Simulation summary

Cr8Al (C2/m, no. 12), in the V8Al lattice | PBEsol | average DOS within approximately ±0.2 eV of the Fermi level 0.931 states/eV per atom
BaIrIn2 (Cmcm, no. 63), +0.5% isotropic strain within the (001) plane | r2SCAN | cell length a 4.511 Å | cell length b 11.70 Å | unit cell dimension c 8.015 Å | ρ 8.782 g/cm³ | average nearest-neighbour interatomic distance 2.883 Å | smallest first-neighbour distance of indium 2.797 Å; vs measured: BaIrIn2 (Cmcm): a = 4.433, b = 11.513, c = 8.06 Å (diffraction, on the paper's own axes)
TiSiP (P4/nmm, no. 129) | TPSS | average DOS within approximately ±0.2 eV of the Fermi level 0.354 states/eV per atom
Cr3Hf2Ta3C8 (P2/m, no. 10), +4.5% strain along [001], no Poisson relaxation | PBEsol (remark: doubtful) | net magnetic moment μ 0.30 μB/atom
BaTiRuO6 (P-31m, no. 162), at a pressure of 1.5 GPa | LDA | average DOS within approximately ±0.4 eV of the Fermi level 0.764 states/eV per atom
Nb6AgAu3 (Amm2) | PBEsol | mean atomic volume 17.2 Å³/atom
ScPt3Ge (P4mm, no. 99) | PET-OMat-S (machine-learned potential) | Voigt–Reuss–Hill shear modulus 50.51 GPa | polycrystalline Young's modulus (Hill) 133.1 GPa | elastic modulus C11 191.6 GPa | elastic modulus C12 110.2 GPa | elastic modulus C13 73.92 GPa | elastic modulus C33 199.8 GPa
Ca2MgGeN (P4/mmm) | PBEsol | lowest optical phonon frequency at Γ (imaginary shown as negative) 63.49 1/cm
CaCu2GeSe4 (I-4, no. 82) | HSE06 | mean atomic volume 24.9 Å³/atom
MgBeSi2As4 (I-4), -1% biaxial strain in the (001) plane | mBEEF | mean atomic volume 20.8 Å³/atom
YSc2ZnN (P4/mmm, no. 123) | LDA (VWN) | average DOS within approximately ±0.2 eV of the Fermi level 0.870 states/eV per atom
TlInMnSnI6 (R3, no. 146) | PBEsol | computed E_gap 0.89 eV
SrSc2FeO6 (R-3) | CHGNet 0.3.0 (machine-learned potential) | lowest optical phonon frequency at Γ (imaginary shown as negative) 63.77 1/cm
YGa3N4 (Pmm2, no. 25) | PBEsol | θD from the mean sound velocity 452.5 K
Y3Sc2In2N7 (I4/mmm, no. 139) | PET-OMat-S+D3(BJ) (machine-learned potential) | elastic modulus C44 108.0 GPa | Voigt-Reuss-Hill Poisson ratio ν_VRH 0.225 | longitudinal wave velocity of the polycrystalline aggregate 7.194 km/s | isotropic aggregate VS 4.284 km/s | θD from the mean sound velocity 598.9 K
Ni7Cu2 (P-31m, no. 162), at a pressure of 4 GPa | HSE06 (remark: doubtful: the cells may be in different spin or electronic states, so their differences needn't come from the stated change) | average DOS within approximately ±0.2 eV of the Fermi level 0.379 states/eV per atom | spin polarisation near the Fermi level -38.55 % | maximum local spin moment 0.889 μB